Computed values

Calculations on a neutral Zn vacancy (site 8 of 8) in ZnS [P3m1] (48-atom cell) with PBEsol+D3 (remark: doubtful: the moment doesn't fit the electron count, so bands are partly filled on this k-mesh) yield a net μ_spin per cell of 0.901 μB and a maximum site-projected spin moment of 0.186 μB. With optB88-vdW, we obtain for the (11-20) surface of HfNiSi4 [R-3m] (3.7 Å film) a work function φ of 4.22 eV. Calculations on a (110)-oriented slab of InSb (thickness of about 12 Å, with substitution of the outermost Sb by N) with DFT-PBE (remark: doubtful) yield a DOS within ~0.2 eV of EF of 0.417 states/eV per atom. With AM05, we obtain for the (100) surface of LaNi2Ge2 [I4/mmm] (6.2 Å film) a DOS within ~0.2 eV of EF of 0.729 states/eV per atom. With DFT-PBE, we obtain for a (001) slab of rock-salt RbF [#225] (17.2 Å thick layer) an average nearest-neighbour interatomic distance of 2.844 Å, an extent of the slab's atomic coordinates along the surface normal of 14.36 Å and a shortest nearest-neighbor distance of 2.819 Å. Calculations on a (11-20) slab of ordered Hf0.5Zr0.5N [#187] (7.9 Å thick layer) with DFT-PBEsol yield a specific surface energy of 2.83 J/m². With HSE03, we obtain for ordered Ge1.5Si1.5N4 [#9] a calculated largest spacing between adjacent energy levels near the Fermi level of 4.349 eV and a calculated energy gap between occupied and unoccupied states of 4.349 eV. With rev-vdW-DF2, we obtain for a sheet of ZnSnS2 [R3m] (3 layers) an energy of cleavage of 0.29 J/m². Calculations on a (100) slab of pyrite-type PdSe2 (12.4 Å thick layer) with DFT-PBEsol yield a work function φ of 4.91 eV. In experiments on PdSe2 (puckered pentagonal layered, Pbca), the work function is 4.88 eV (film, 20 layers, Kelvin probe force microscopy). Calculations on an arsenic atom occupying a silicon lattice site (site 1 of 4) in ordered TiSi0.5Ge0.5 [#6] (site fraction 1/8) with DFT (r2SCAN) yield a DOS within ~0.4 eV of EF of 0.539 states/eV per atom. With PET-OMAD-S (machine-learned potential), we obtain for a two-dimensional structure of PtSeTe [#156] (1-layer-thick film) (remark: doubtful: it includes the strain energy of another functional's geometry) an E_form of -0.28 eV atom⁻¹. With DFT-PBEsol, we obtain for a (11-20) slab of SnGe4Si [#156] (8.2 Å slab, dangling bonds saturated with H) a valence band maximum below the vacuum level of 4.49 eV. With DFT-PBE, we obtain for a two-dimensional structure of PdTaNbSe6 [#8] (2-layer slab) a work function φ of 5.17 eV. With vdW-DF-cx, we obtain for a hafnium atom occupying a scandium lattice site (site 4 of 4) in ordered Sc0.875In0.125N [#12] (site fraction 1/21) (remark: doubtful: it includes the strain energy of another functional's geometry) a substitution energy of -0.20 eV. With DFT-PBEsol, we obtain for ScIn3O6 [R3] a compression modulus of 171 GPa. With DFT-PBEsol, we obtain for ordered Ge0.25Sn0.75 [#160] a volume per atom of 31.8 Å^3/atom. Calculations on ZrAsPS6 [#6] with PET-OMAD-S (machine-learned potential) yield a polycrystalline transverse sound velocity of 1.890 km s⁻¹ and an elastic-constant Debye temperature TD of 212.8 K. Calculations on a (11-20) slab of CuPt-ordered GaAs0.5Sb0.5 (6.3 Å thick layer) with DFT-PBE (remark: doubtful: it includes the strain energy of another functional's geometry) yield a specific surface energy of 0.49 J/m². Calculations on SnSiGe2O8 [#47] with DFT (LDA) (remark: doubtful: it includes the strain energy of another functional's geometry) yield a ΔH_mix relative to SnSi3O8 (Pmmm) and SnGe3O8 (Pmmm) of 31.20 meV per atom. Calculations on FeNbS4 [P-6m2] with HSEsol yield a maximum site-projected spin moment of 2.674 μB. With PBE+D3(BJ), we obtain for YCl3 [#12] (remark: doubtful) a c of 6.352 Å. In the lab, it shows a = 6.92, b = 11.94, c = 6.44 Å (diffraction, on the paper's own axes). With DFT-PBE, we obtain for MgCdZn2O4 [#6] a compression modulus of 114 GPa. With DFT (r2SCAN), we obtain for a (100) slab of WMoGe2Si2 [#65] (7.0 Å thick layer) (remark: doubtful: it includes the strain energy of another functional's geometry) a specific surface energy of 2.03 J/m². With MS2, we obtain for a (11-20) slab of ordered Si0.5Sn0.5 [#186] (8.5 Å slab, dangling bonds saturated with H) a calculated electronic band gap of 1.89 eV. Calculations on La3PTe2 [#139] with DFT-PBEsol yield a volume per atom of 30.6 Å^3/atom. Calculations on a gallium atom occupying a silicon lattice site (site 1 of 2) in ordered Ge0.25Si0.75O2 [#81] (site fraction 1/6) with HSE06@PBE yield a calculated largest spacing between adjacent energy levels near the Fermi level of 4.514 eV, a calculated energy gap between occupied and unoccupied states of 1.922 eV, a net μ_spin per cell of 1 μB and a maximum site-projected spin moment of 0.268 μB. Calculations on a (11-20) slab of BaMg2P2 [#164] (11.0 Å thick layer) with PBE0@PBE yield a calculated lowest direct bandgap of 2.698 eV. With hybrid DFT (HSE06), we obtain for a two-dimensional structure of CeZrO2S2 [#160] (1-layer-thick film) a calculated lowest direct bandgap of 2.287 eV. With DFT-PBE, we obtain for a (0001) slab of ordered W0.8Mo0.2 [#166] (13.7 Å thick layer) a DOS within ~0.2 eV of EF of 0.569 states/eV per atom. With DFT-PBEsol, we obtain for a (110) slab of CsCl-type ScRu (13.6 Å thick layer) a work function φ of 3.82 eV. Calculations on the (111) surface of Mg2Pb [Fm-3m] (8.0 Å film) with DFT (r2SCAN) yield a valence band maximum below the vacuum level of 3.63 eV. With HSE06@PBE, we obtain for a (110)-oriented slab of InAs (ca. 13 Å thick) a calculated electronic band gap of 0.90 eV.